First-principles data

titanium(III) oxychloride (TiOCl) in Pmmn, orthorhombic, 2D sheet, 2 monolayers by LDA (remark: doubtful) → work function 5.4 eV
(100) Li3Mg2 surface in C2/m, monoclinic, 7.2 Å thick film by PBE → work function 3.4 eV
(110) WCoCuAl surface in P4mm, tetragonal, 7.9 Å thick film by PBEsol → work function 4.6 eV
(100) Sc4InN5 surface in C2/m, monoclinic, 9.2 Å thick film by r2SCAN → work function 3.4 eV
TaMoS4 in C2/m, monoclinic, 2D sheet, 1 monolayer by PBE+D3(BJ) → work function 5.9 eV
niobium arsenide (NbAs) in I41md, tetragonal, (100) facet, 6.9 Å thick film by HSE03 (remark: doubtful: the k-mesh, or the interpolation on it, may be too coarse) → work function 4.6 eV
(11-20) Ag3In surface in P-6m2, hexagonal, 7.7 Å thick film by revPBE → work function 3.7 eV
PtNi3, thin film exposing the (111) face, thickness ~8 Å, Fe replacing the outermost Pt atoms by r2SCAN → work function 5.1 eV
(100) Ni2Au surface in C2/m, monoclinic, 19.6 Å thick film by LDA → work function 5.3 eV
zinc (Zn) in Fm-3m, cubic, (001) facet, 9.6 Å thick film by rSCAN → work function 4.6 eV [observed: Zn (P63/mmc): work function = 4.34 eV (photoelectric)]
(10-10) NiAs-type PtSn surface in P63/mmc, hexagonal, 14.3 Å thick film by PBEsol → work function 4.4 eV
(010) CSi7 surface in Cm, monoclinic, 7.3 Å thick film by PBEsol → work function 4.9 eV
(001) Ni3In2Bi2 surface in C2/m, monoclinic, 10.2 Å thick film by r2SCAN → work function 3.9 eV
(001) NaCl-type hafnium carbide surface, 4.6 Å thick film by PBE (remark: doubtful) → work function 2.9 eV [observed: HfC (Fm-3m): work function = 3.4 eV]
W in Im-3m, (110) surface, 8.9 Å film by PBE → work function 4.8 eV [observed: work function = 5.25 eV (bcc, (110) face, thermionic emission)]
vanadium monoboride (VB), thin film exposing the (001) face, thickness ~9 Å, Ta replacing the outermost V atoms by PBEsol → work function 3.9 eV
(110) PtNiCu2 surface in Pmm2, orthorhombic, 8.5 Å thick film by PBEsol → work function 5.3 eV
Ti2CTe2 in I4/mmm, tetragonal, 2D sheet, 3 monolayers by r²SCAN+rVV10 → work function 4.6 eV
(010) MgScGe2 surface in Amm2, orthorhombic, 8.1 Å thick film by PBEsol → work function 4.1 eV
(0001) hexagonal copper(II) sulfide surface, 21.6 Å thick film by PBE+D4 → work function 3.7 eV
(100) FeB-type titanium monosilicide surface, 13.1 Å thick film by PBE → work function 2.9 eV
bismuth sulfide (Bi2S3), Br_S (3-fold site) in a sheet, site fraction 1/18 by PBEsol (remark: doubtful) → work function 4.3 eV
SnCu, (10-10) film, about 11 Å thick, with Pt for the outermost Sn by LDA → work function 4.4 eV
(110) alpha-iron surface, 10.0 Å thick film by PBE → work function 4.8 eV [observed: work function = 5.12 eV ((110) face)]
(001) MgPb surface in Pmma, orthorhombic, 5.3 Å thick film by LDA → work function 4.0 eV
(100) SrAg2Sn2 surface in I4/mmm, tetragonal, 9.2 Å thick film by PBE → work function 3.9 eV
WGeSi, (110) film, about 9 Å thick, with Pt for the outermost Ge by SCAN → work function 5.1 eV
KMnS2 in C2/c, (001) surface, 9.7 Å film by PBE → work function 4.5 eV
(11-20) CaAl2Ge2 surface in P-3m1, trigonal, 6.3 Å thick film by revPBE+D3(BJ) → work function 3.9 eV
C54 TiSi2 in Fddd, (001) surface, 6.4 Å film by PBEsol → work function 3.8 eV [observed: TiSi2 (Fddd): work function = 4 eV (approximate mid-value of reported values)]
(11-20) Ti2CN surface in R-3m, rhombohedral, 6.1 Å thick film by PBE → work function 3.7 eV
(010) Fe3CoNi2 surface in C2/m, monoclinic, 7.2 Å thick film by PBE → work function 4.6 eV